DFT results

formula, space group, case, theory, remark, result, measured
SrZrO3, "Imma, No. 74", -, PBE, doubtful: it includes the strain energy of another functional's geometry, formation energy from the elements -3.28 eV per atom, "SrZrO3 (orthorhombic perovskite, Pnma): formation enthalpy -1768 kJ/mol (powder, 298.15 K, emf third-law analysis combined with binary oxide data)"
HfWO4, P21/c, "(001) surface, 10.2 Å film", PBEsol, -, conduction band minimum below the vacuum level 3.81 eV, -
SnSi2Ge3, "Imm2, No. 44", "(010)-oriented surface, 18.2 Å slab, dangling bonds saturated with H", HSE06, -, conduction band minimum below the vacuum level 3.38 eV, -
ordered Ge0.75Si0.25, "P3m1, No. 156", "(11-20)-oriented surface, 11.9 Å slab, dangling bonds saturated with H", PBE, -, conduction band minimum below the vacuum level 3.48 eV, -
fluorite-type Al2Cu, -, -, PBEsol, -, DOS near EF (about ±0.4 eV) 0.276 states/eV per atom, -
Nb4CN3, P-3m1, -, PBEsol, -, a 2.984 Å; c 10.94 Å, -
W5Mo, "Cmmm, No. 65", "(010)-oriented surface, 9.0 Å thick film", PBE, -, surface energy σ 3.16 J m-2, -
ordered NiGe0.5Si0.5, "Pmn21, No. 31", -, PBE, without LO-TO splitting, highest-frequency Γ mode without LO–TO splitting 378 cm^-1, -
NbSSe, -, "Ta substituting for Nb in a sheet, under +1% of biaxial strain in its plane, 25% Ta", r²SCAN, doubtful, DOS near EF (about ±0.4 eV) 0.604 states/eV per atom, -
HfSSe, "P-3m1, No. 164", "2D sheet, number of layers: 4", LDA, -, cleavage energy 0.22 J m-2, -
FeScO3, "R32, No. 155", -, BLYP, -, highest spin magnetic moment among all atomic sites 3.634 μ_B, "FeScO3 (R3c): ordered moment 3.71 μB (for Fe, roughly, at 5 K)"
Mn3Fe4, "R-3m, No. 166", -, optB86b-vdW, -, total magnetic moment per atom 1.56 Bohr magnetons per atom, -
Be2YN2Br, P-6m2, "(11-20) surface, 9.4 Å film", PBE, "doubtful: the cells may differ in a second way, such as a distortion that only some of them made, so their differences needn't come from the stated change", ionization potential 3.69 eV, -
AlB2-type VB2, -, -, PBE, -, cell volume per atom 7.8 Å3/atom, volume 7.82 Å³/atom (diffraction)
CdMgZnO3, "Cm, No. 8", -, MACE-MPA-0 (machine-learned potential), -, formation energy from the elements -1.81 eV per atom, -
Li2TaNbO6, "I4mm, No. 107", -, PBEsol, doubtful, hole effective mass (harmonic mean over directions) 1.618 m_e, -
LiTiO2, "P4/mmm, No. 123", "(110)-oriented surface, 10.5 Å thick film", PBE, -, DOS near EF (about ±0.2 eV) 0.279 states/eV per atom, -
BN, -, "thin film exposing the (110) face, thickness: approx. 9 Å", r²SCAN, -, ionization potential 6.91 eV, -
ordered Hf0.5Ti0.5Si2, "P-1, No. 2", -, r²SCAN, -, DOS near EF (about ±0.4 eV) 0.253 states/eV per atom, -
WTe2, -, "substitutional rhenium impurity at the tungsten site in a sheet, 1-in-12 replacement", PBEsol, -, calculated largest spacing between adjacent energy levels near the Fermi level 0.864 eV; calculated highest occupied to lowest unoccupied eigenvalue gap 0.000 eV, -
CaTiO2Te, "P3m1, No. 156", "(11-20)-oriented surface, 5.5 Å thick film", PBEsol, -, ionization potential 4.38 eV, -
ScGa2N3, "P3m1, No. 156", "neutral interstitial lithium atom, 48-atom supercell", HSEsol, doubtful, net μ_spin per cell 0.500 μ_B; highest spin magnetic moment among all atomic sites 0.036 μ_B, -
Sc2InN3, "I4/mmm, No. 139", -, PET-OMAD-S (machine-learned potential), -, cell volume per atom 11.6 Å3/atom, -
Pt5AlP, "P4/mmm, No. 123", "neutral platinum on the aluminum site, 28-site supercell, all Δμ = 0 relative to the elemental phases", PBEsol, -, ΔEf 3.69 eV, -